DFT results

RbKI2 (R-3m) by the RPA on the volume (on PBEsol's orbitals) => volume in the random-phase approximation 45.99 A^3/atom
CaBe2N2 (I4/mcm) by the RPA on the volume (on PBEsol's orbitals) => volume in the random-phase approximation 10.70 A^3/atom
NaVSiO5 (Cc) by the RPA on the volume (on PBEsol's orbitals) => volume in the random-phase approximation 11.28 A^3/atom
Li8Sb2O9 (P-1) by the RPA on the volume (on PBEsol's orbitals) => volume in the random-phase approximation 9.63 A^3/atom
NaB2CN (Pmma) by the RPA on the volume (on PBEsol's orbitals) => volume in the random-phase approximation 10.54 A^3/atom
KBe4SbO7 (P6_3mc) by the RPA on the volume (on PBEsol's orbitals) => volume in the random-phase approximation 8.97 A^3/atom
Al2Se2S (Imm2) by the RPA on the volume (on PBEsol's orbitals) => volume in the random-phase approximation 23.91 A^3/atom
wurtzite MgS (P63mc) by the RPA on the volume (on PBEsol's orbitals) => volume in the random-phase approximation 22.44 A^3/atom [experiment: MgS (Fm-3m): volume 17.61 Å³/atom (diffraction)]